1. InGaPAs in P3m1, #156: GGA-PBE calculated band gap 0.3 eV
2. InVO₃ in R3c, #161, [0001] axis strained uniaxially by -2.4%: GGA-PBEsol volume 11 Å3/atom
3. FePd in R3̄m, #166, moments aligned ferromagnetically: GGA-PBE volume 14 Å3/atom
4. FeB₂ in Pnma, #62, (010) plane strained biaxially by -2%: r²SCAN volume 7 Å3/atom [measured: unstrained FeB2 (P6/mmm): volume = 8.12 Å³/atom (diffraction)]
5. Ta5Ge3 in I4/mcm, -0.75% biaxial strain in the (001) plane: GGA-PBE lattice parameter along the a axis 6.616 angstrom, c-axis length 12.19 angstrom, crystallographic density D_x 13.98 g/cm³, nearest-neighbor distance averaged over all atoms 2.640 angstrom, shortest bond length from Ge to its first coordination sphere 2.551 angstrom, longest center-to-vertex distance in the Ge coordination polyhedron 3.047 angstrom [measured: unstrained Ta5Ge3 (α, tetragonal, I4/mcm): a = 6.6, c = 12.01 Å]
6. B20 FeSi, under 16 GPa: GGA-PBEsol (remark: without LO-TO splitting) highest optical phonon frequency at Γ 524 cm-1 [measured: FeSi (cubic B20, P213) at ambient pressure: highest zone-centre phonon = 454 cm⁻¹ (single crystal, 4 K, far-infrared reflectivity)]
7. BaCo₂CN in Fmmm, #69: LDA (remark: doubtful: it includes the strain energy of another functional's geometry) heat of formation -0.3 eV atom⁻¹
8. CoNiAl₂ in P2₁, #4, ε = -3% along [100], all other strain components zero: PET-OMat-S (machine-learned potential) ΔE vs. the undeformed cell 9.697 meV per atom, σ_uniaxial (tensile > 0) -8.765 GPa
9. Ag₂SnPbI₆ in P4/m, #83: HSEsol calculated lowest direct band-gap energy E_dir 1.450 eV
10. HgZnSeTe in P3m1, #156: GGA-PBEsol heat of formation -0.3 eV atom⁻¹
11. PbTiO₃ in Amm2, #38: GGA-PBEsol (remark: without LO-TO splitting) highest optical phonon frequency at Γ 577 cm-1 [measured: PbTiO3 (tetragonal, P4mm): highest zone-centre phonon = 794 cm⁻¹ (single crystal, A1(LO3) mode, Raman)]
12. HfWO5 in I4mm: r²SCAN heat of formation -2.7 eV atom⁻¹